According to TPSS, Hf$_2$ZrC$_2$N [#107] has a density of states within about 0.2 eV of the Fermi level of 0.199 states/eV per atom.
According to DFT-PBEsol, hexagonal hafnium diboride (2.5 GPa) has a lattice constant a of 3.119 Å, a lattice constant c of 3.433 Å, a density of 11.49 g/cm³, a mean distance to the nearest neighbour of 2.030 Å, a shortest distance from Hf to its first shell of neighbours of 2.488 Å and a longest distance from Hf to its first shell of neighbours of 2.488 Å. In the lab, HfB2 (P6/mmm) at ambient pressure shows a = 3.133, c = 3.463 Å (polycrystal, 91.4% dense, X-ray diffraction). In the lab, HfB2 (hexagonal, P6/mmm) at ambient pressure shows a density of 11.19 g/cm³ (theoretical density).
According to DFT-PBEsol, beta-carborundum (under uniaxial strain of -1% in the [001] direction) has a density of 3.218 g/cm³, a mean distance to the nearest neighbour of 1.887 Å, a shortest distance from C to its first shell of neighbours of 1.887 Å, a longest distance from C to its first shell of neighbours of 1.887 Å and a mean transverse strain of 0.269 %. In the lab, unstrained SiC (3C, F-43m) shows a density of 3.2 g/cm³ (300 K).
According to DFT-PBE, Ru2GeSi [P4/mmm] has a density of states within about 0.2 eV of the Fermi level of 0.158 states/eV per atom, a mean Fermi velocity of 8.363 10⁵ m/s, a Drude plasma energy (mean over directions) of 5.790 eV, a Drude plasma energy (in the basal plane) of 6.057 eV, a Drude plasma energy (along c) of 5.215 eV and a resistivity times mean free path, ρλ (mean over directions) of 15.19 10⁻¹⁶ Ω m².
At the PET-OMat-S (machine-learned potential) level, NaLiCl$_2$ [#123] shows an energy of mixing from NaCl and LiCl in the Fm-3m structure of 37.56 meV/atom.
At the DFT-PBEsol level, θ-Al$_2$Cu shows an elastic constant C33 of 194.8 GPa, an elastic constant C44 of 28.70 GPa, a Poisson's ratio (Hill average) of 0.324, a longitudinal speed of sound in a polycrystal of 6.091 km/s, a transverse speed of sound in a polycrystal of 3.109 km/s and an elastic Debye temperature of 425.5 K. Experimentally, it has a Poisson's ratio of 0.34 (4.2 K, ultrasonic pulse-echo) and a Debye temperature of 402 K (single crystal, from elastic constants, pulse-echo-overlap elastic constants at 4.2 K).
According to DFT (LDA), Sr3SnTe4 [Pm-3m] has a hole mass (harmonic mean over directions) of 0.072 m_e, a shear modulus (Hill average) of 22.60 GPa, a Young's modulus (Hill average) of 57.30 GPa, a highest zone-centre vibration of the computed cell of 143.7 cm⁻¹, a Poisson's ratio (Hill average) of 0.267 and a longitudinal speed of sound in a polycrystal of 3.608 km/s.
At the r2SCAN+D3(BJ)-ATM+SOC level, Ti2NbVN4 [Cmmm] (remark: doubtful: it includes the strain energy of another functional's geometry) shows an energy of formation of -1.58 eV/atom.
At the DFT-PBEsol level, zinc-blende boron monophosphide [#216] (under uniaxial strain of +2.4% in the [001] direction) shows a density of 2.959 g/cm³, a mean distance to the nearest neighbour of 1.968 Å, a shortest distance from P to its first shell of neighbours of 1.968 Å, a longest distance from P to its first shell of neighbours of 1.968 Å and a mean transverse strain of -0.418 %. Experiment gives unstrained BP (sphalerite, F-43m) a density of 2.9 g/cm³ (low-temperature form).
According to DFT (LDA), GaAlSb$_2$ [#166] has a density of states within about 0.2 eV of the Fermi level of 0.530 states/eV per atom and a mean Fermi velocity of 9.093 10⁵ m/s.
At the PET-OMAD-S (machine-learned potential) level, Al$_2$PSb [#156] shows a shear modulus (Hill average) of 29.76 GPa, a Young's modulus (Hill average) of 77.01 GPa, an elastic constant C11 of 102.1 GPa, an elastic constant C12 of 45.27 GPa, an elastic constant C13 of 35.43 GPa and an elastic constant C33 of 124.5 GPa.
According to DFT-PBEsol, LiZnF3 [Pm-3m] has a Poisson's ratio (Hill average) of 0.350, a longitudinal speed of sound in a polycrystal of 5.921 km/s, a transverse speed of sound in a polycrystal of 2.841 km/s and an elastic Debye temperature of 410.0 K.
According to Stillinger-Weber (force field), zinc-blende CdSe [F-43m] (+2.4% biaxial strain in the (001) plane, other dimensions held) has an energy relative to the unstrained cell of 11.88 meV/atom and a mean in-plane stress, positive in tension of 2.741 GPa.
At the DFT (r2SCAN) level, Ru$_2$RhPt [#139] shows a bulk modulus of 309 GPa.
According to DFT (r2SCAN), silver subfluoride (Ag$_2$F) [#164] has a resistivity from phonons at 300 K (in the basal plane) of 10.89 μΩ cm, a resistivity from phonons at 300 K (along c) of 78.83 μΩ cm, an electron-phonon coupling constant λ of 0.291 and an electrons' mean free path at 300 K of 15.86 nm. In experiments on it, the resistivity is 90.9 μΩ cm (in the basal plane, 295 K, conductivity, along metallic layers).
At the GW (G0W0@PBE) level, dipotassium sulfide [#225] shows a calculated band gap of 4.18 eV.